First-principles data

formula; space group; system; method; remark; enthalpy of formation [eV per atom]; observed
Sn3SiS8; C2; -; r²SCAN; doubtful: it includes the strain energy of another functional's geometry; -0.51; -
Cd4S2TeSe; Pm; -; PET-MAD-S 1.6+D3(BJ) (machine-learned potential); -; -0.72; -
HfZrSnSe6; Cm; -; PET-OMat-S (machine-learned potential); doubtful: it includes the strain energy of another functional's geometry; -0.96; -
InGa2AlSb3As; Cm; -; DFT-LDA; -; -0.15; -
BiSbSe2Te; R-3m; -; SevenNet-l3i5+D3(BJ) (machine-learned potential); -; -0.27; -
WMo2N3; P-6m2; -; GGA-PBEsol; -; -0.47; -
Ag2GaSn; P-6m2; -; r²SCAN; doubtful: it includes the strain energy of another functional's geometry; 0.15; -
WMoTeSe3; -; two-dimensional (2D) nanosheet; GGA-PBEsol; -; -0.51; -
beta-Si3N4; -; -; PBE+D3(BJ); -; -1.29; formation enthalpy -828 kJ/mol, or -1.226 eV/atom (powder, 298.15 K, fluorine combustion calorimetry)
BaAlBTiO6; R3; -; r²SCAN; doubtful: it includes the strain energy of another functional's geometry; -3.11; -
HfTiSe4; P-3m1; -; r2SCAN+D3(BJ); -; -1.42; -
CsNiCl3-type CsCdBr3; -; -; PET-MAD-S 1.6+D3(BJ) (machine-learned potential); -; -1.68; formation enthalpy -743 kJ/mol (powder, 298.1 K, solution calorimetry)